Calculated properties

At the DFT-PBEsol level, the (10-10) surface of MgAl (R-3m) (8.8 Å film) shows a calculated energy band gap of 0.00 eV. Measurements on bulk MgAl (phase not stated) find a band gap of 0 eV (metallic, no gap). According to revPBE, Sr2SbVO6 (Pm) has a calculated energy band gap of 0.00 eV. At the DFT-PBE level, Pb4SnSe4Te (R3m) shows a calculated energy band gap of 0.17 eV. In the lab, Pb4SnSe4Te (alloy, Fm-3m) shows a band gap of 0.14 eV (300 K, handbook value). According to WC, WVN2 (P-3m1) has a calculated energy band gap of 0.00 eV. At the r²SCAN+rVV10 level, WMo3Te4SSe3 (Pm) shows a calculated energy band gap of 0.93 eV. At the LAK level, a sheet of Al2TeSe shows a calculated energy band gap of 2.23 eV. According to DFT-PBE, SrHg (110) (Pm-3m) (14.2 Å film) has a calculated energy band gap of 0.00 eV. At the DFT-PBE level, Sn2Si2SSe7 (P1) shows a calculated energy band gap of 1.62 eV. At the DFT (LDA) level, NbMo (100) (Cmmm) (12.9 Å film) shows a calculated energy band gap of 0.00 eV. At the HSE06@PBE level, a 2D sheet of W2MoS3Se3 (Cm) (2 layers) shows a calculated energy band gap of 1.77 eV. According to HSE06@PBE, a 2D sheet of ordered Sn0.5Ge0.5S (Pmc21) (4 layers) has a calculated energy band gap of 1.00 eV. At the DFT-PBE level, hexagonal LiZnSb (10-10) (P63mc) (11.6 Å film) shows a calculated energy band gap of 0.20 eV. According to revPBE+D3(BJ), alpha-PbO2-type SnO2 (010) (Pbcn) (5.8 Å film) has a calculated energy band gap of 1.13 eV. Measurements on SnO2 (Pbcn) find a band gap of 3.74 eV (film, optical transmission). According to DFT-PBE, ordered Al0.5In0.5N (P3m1) has a calculated energy band gap of 0.87 eV. When Al0.5In0.5N (alloy, wurtzite, P63mc) is measured, the optical gap is 2.56 eV (film, sputtered on sapphire, degenerate n-type 10^20-10^21 cm-3, Burstein-Moss shifted). According to DFT-PBEsol, InGaAl2N4 (Pm) has a calculated energy band gap of 1.67 eV. At the GW (G0W0 from PBEsol) level, rock-salt NaCl (Fm-3m) shows a calculated energy band gap of 7.99 eV. In experiments on it, the band gap is 8.5 eV (NaCl structure, approximate value). According to DFT (LDA), SnPbS2 (P4/mmm) has a calculated energy band gap of 0.00 eV. Experimentally, SnPbS2 (Pnma) has an optical gap of 1.05 eV. At the DFT-PBE level, MgGe2O5 (P-1) shows a calculated energy band gap of 2.02 eV. According to hybrid DFT (HSE06), Li2TaNbO6 (C2) has a calculated energy band gap of 5.27 eV. According to DFT-PBE, VCoCu (010) (Imm2) (3.5 Å film) has a calculated energy band gap of 0.00 eV. According to PBE0@PBE, the (100) surface of Ga3As2Sb (Imm2) (8.3 Å film) has a calculated energy band gap of 2.14 eV. According to DFT-PBE, the (001) surface of rock-salt BaSe (Fm-3m) (16.7 Å film) has a calculated energy band gap of 1.91 eV. In the lab, bulk BaSe (NaCl type, Fm-3m) shows a band gap of 3.42 eV (single crystal, 2 K, indirect, X conduction band to Γ valence band). At the DFT-PBE level, InGa2As3 (100) (I-4m2) (8.3 Å film) shows a calculated energy band gap of 0.89 eV. At the DFT (LDA) level, a (110) film of MgPd (about 9 Å thick, with In for the outermost Mg) shows a calculated energy band gap of 0.00 eV. At the DFT-PBEsol level, Ta3CoW2Mo3 (R3) shows a calculated energy band gap of 0.00 eV. At the AM05 level, γ-P3N5 (Imm2) shows a calculated energy band gap of 2.54 eV. Experiment gives P3N5 (amorphous) an optical gap of 5.1 eV (film, approximate value). At the DFT-PBE level, HfGeSi4N8 (I-4) shows a calculated energy band gap of 2.23 eV. According to DFT (LDA), a 2D sheet of BiIr2NbS8 (Pmn21) (2 layers) (remark: doubtful: the gap is so narrow that the bands may be crossed or inverted) has a calculated energy band gap of 0.02 eV. According to DFT-PBEsol, 2H-ZnSe has a calculated energy band gap of 1.28 eV. As measured, it has a band gap of 2.8 eV (wurtzite, 300 K, direct). According to DFT-PBE, HfTi2Si3C6 (010) (Cm) (4.8 Å film) (remark: doubtful: the gap is so narrow that the bands may be crossed or inverted) has a calculated energy band gap of 0.06 eV. At the DFT-PBE level, SnSi3GeC5 (C2221) shows a calculated energy band gap of 1.21 eV. According to HSE06@PBE, ZnSiN2 (11-20) (R3m) (9.2 Å film) has a calculated energy band gap of 2.46 eV.